- V3W5 (Im-3m): GGA-PBEsol volume per atom 14.6 A^3/atom
- monoclinic NbW$_{2}$S$_{4}$Te$_{2}$ (Cm): PBEsol+DMFT calculated electronic band gap 0.00 eV
- rhombohedral NaCaMgInBr$_{6}$ (R3): GGA-PBEsol ε(0) 10.5
- monoclinic ZrSSe (P2$_{1}$/m), (100) in-plane biaxial strain of +1.5%, no out-of-plane cell relaxation: HSE06+D3 lowest q = 0 optical phonon frequency ν$_{opt}$ (minus sign if imaginary) 63.73 cm-1
- cubic MnPd$_{2}$In (Fm$\bar{3}$m), +1.5% (001) biaxial strain: GGA-PBEsol lowest q = 0 optical phonon frequency ν$_{opt}$ (minus sign if imaginary) 114.8 cm-1
- tetragonal MnPtO$_{4}$ (I4$_{1}$md): MACE-MPA-0 (machine-learned potential) volume per atom 10.9 A^3/atom
- trigonal Cd$_{3}$MgS$_{3}$Se (P3m1): r2SCAN meta-GGA (remark: doubtful) average lattice thermal conductivity at 300 K 7.506 W m⁻¹ K⁻¹, lattice thermal conductivity κ$_{L}$ along c at 300 K 4.993 W m⁻¹ K⁻¹, mean phonon thermal conductivity κ$_{ph}$ at 300 K, excluding phonon-isotope scattering 7.728 W m⁻¹ K⁻¹
- hexagonal AuCoS$_{2}$ (P6$_{3}$/mmc): GGA-PBEsol volume per atom 16.3 A^3/atom
- TiSi3C4 (P3m1), +1.6% uniaxial strain along [0001]: r2SCAN meta-GGA volume per atom 11.1 A^3/atom
- monoclinic SbOF (P2$_{1}$): HSE06+D3(BJ) calculated lowest direct bandgap 4.579 eV
- LaCu3B (Pm-3m): MGGAC electronic DOS in a window of about ±0.2 eV centered on the Fermi energy 0.563 states/eV per atom
- monoclinic B$_{5}$N$_{2}$P$_{2}$As (Cm): r2SCAN meta-GGA enthalpy of formation -0.28 eV atom⁻¹
- tetragonal Bi$_{2}$VSbO$_{8}$ (I$\bar{4}$), pressure: 5 GPa: AM05 volume per atom 12.9 A^3/atom
- WTi2TaC4 (R3m): optB88-vdW electronic DOS in a window of about ±0.2 eV centered on the Fermi energy 0.352 states/eV per atom
- Fe3Cu (I4/mmm): TM magnetization M 1.98 Bohr magnetons per atom
- rhombohedral Cd$_{2}$In$_{3}$AlO$_{8}$ (R$\bar{3}$m): r2SCAN+rVV10 volume per atom 12.9 A^3/atom
- cubic Cr$_{3}$Si (Fm$\bar{3}$m), uniaxial strain ε = +0.8% along [001]: GGA-PBEsol volume per atom 11.3 A^3/atom; vs experimental value: unstrained Cr3Si (Pm-3n): volume = 11.81 Å³/atom (diffraction)
- monoclinic Ga$_{2}$AlTe$_{3}$ (C2/m), uniaxial strain ε = +2.4% along [010]: r2SCAN+D3(BJ) a-axis lattice constant 17.52 angstrom, lattice constant b 4.190 angstrom, unit cell dimension c 10.64 angstrom, ρ 4.877 g/cm³, nearest-neighbor distance averaged over all atoms 2.554 angstrom, d$_{min}$(Al–first shell) 2.464 angstrom
- trigonal Y$_{3}$As$_{2}$Bi (P$\bar{3}$m1), +0.8% (0001) biaxial strain: PET-OMat-S (machine-learned potential) E$_{strain}$ 1.081 meV atom⁻¹, average in-plane normal stress (+ tensile, − compressive) 0.804 GPa
- K4SeSO6 (P3m1), -1% biaxial strain in the (0001) plane: r2SCAN meta-GGA a-axis lattice constant 5.986 angstrom, unit cell dimension c 7.042 angstrom, ρ 2.761 g/cm³, nearest-neighbor distance averaged over all atoms 2.020 angstrom, d$_{min}$(O–first shell) 1.530 angstrom, first-shell O bond distance (max.) 1.689 angstrom
- As2O3 (P31c), at 10 GPa: MACE-MPA-0 (machine-learned potential) volume per atom 12.6 A^3/atom; vs experimental value: As2O3 (P21/c) at ambient pressure: volume = 15.30 Å³/atom (diffraction)
- cubic Ba₂CrTeO₆ (Fm3̄m): HSE06 hybrid DFT magnetization M 0.40 Bohr magnetons per atom
- Sc2TiAl (Fm-3m): HSE06 hybrid DFT calculated electronic band gap 0.00 eV
- trigonal KIrS$_{2}$ (P$\bar{3}$m1): r2SCAN meta-GGA hole effective mass (harmonic mean over directions) 0.956 m₀
- YTiPdCu (F-43m): HSE06 hybrid DFT (remark: doubtful: the cell is unstable against strain in DFT) bulk modulus K 86 GPa
- rhombohedral Y$_{4}$InAl$_{2}$N$_{7}$ (R3m): PET-MAD-S 1.6 (machine-learned potential) bulk modulus K 179 GPa
- VGaF6 (R-3): GGA-PBEsol lowest q = 0 optical phonon frequency ν$_{opt}$ (minus sign if imaginary) 118.3 cm-1
- monoclinic Si$_{6}$GeCSn$_{4}$ (C2): GGA-PBEsol electronic DOS in a window of about ±0.4 eV centered on the Fermi energy 0.160 states/eV per atom
- CaNbP (P4/nmm): HSE06 hybrid DFT (remark: doubtful: it includes the strain energy of another functional's geometry) enthalpy of formation -0.89 eV atom⁻¹
- cubic Cs$_{2}$RbGaF$_{6}$ (Fm$\bar{3}$m): r2SCAN meta-GGA ρ 4.632 g/cm³, nearest-neighbor distance averaged over all atoms 2.251 angstrom, a-axis lattice constant 9.154 angstrom, average of the 6 shortest interatomic distances from the Ga site 1.902 angstrom; vs experimental value: a = 9.129 Å (cubic Fm-3m)
- 8H-ZnS, (11$\bar{2}$0) in-plane biaxial strain of +1.6%, no out-of-plane cell relaxation: GGA-PBEsol (remark: without LO-TO splitting) highest phonon wavenumber at q = 0 (without LO–TO splitting) 326 cm-1; vs experimental value: unstrained ZnS (F-43m): highest zone-centre phonon = 277 cm⁻¹ (Raman scattering at room temperature)
- rhombohedral In$_{6}$NP$_{4}$As (R3): DFT-LDA volume per atom 23.4 A^3/atom